DFT results

r²SCAN predicts that La₂O₂Te (P-3m1) has a magnetic moment of 0.0 μB/atom.
As measured, InTe (I4/mcm) has a formation enthalpy of -17.2 kcal/mol, or -0.373 eV/atom (298 K). GGA-PBE predicts that InTe (Fm-3m) has a formation energy of -0.3 eV/atom.
GGA-PBE gives Au₄Cu₂K (P4/mmm) a volume of 21 Å³/atom.
DD-r2SCANH with spin-orbit coupling gives BaSiO3 (R-3m) a theoretical band gap of 6.9 eV.
Measurements on Zn2CuCa2P3 (P63/mmc) find a volume of 19.04 Å³/atom (diffraction). r2SCAN+rVV10 gives Zn₂CuCa₂P₃ (P6₃/mmc) a volume of 19 Å³/atom.
r2SCAN+rVV10 predicts that SrAuN (C2/m) has a density of 7.73 g/cm³, an energy above competing phases of 158 meV/atom, a cohesive energy of 4.08 eV/atom and a states at Fermi level of 0.25 per eV per atom.
GGA-PBE gives TaSr₂TlO₆ (R3) a density of 7.50 g/cm³, an energy above competing phases of 17 meV/atom and a cohesive energy of 5.61 eV/atom.
r²SCAN predicts that CdI (P-3m1) has an electronic permittivity by r2SCAN of 5.02.
r²SCAN gives Ba₂Rb₂Te₃ (I2₁3) a magnetic moment of 0.0 μB/atom.
DD-RSH-CAM with spin-orbit coupling predicts that Ga4AlAs5 (Cmc21) has a theoretical excess of the least direct gap over the band gap by DD-RSH-CAM of 0.00 eV.
r²SCAN predicts that Cd₂Hg₂Np (R-3m) has a density of 11.75 g/cm³, an energy above competing phases of 28 meV/atom, a cohesive energy of 1.67 eV/atom and a states at Fermi level of 0.39 per eV per atom.
r2SCAN+rVV10 predicts that Ca2Y3Au4 (I4/mmm) has a volume of 25 Å³/atom.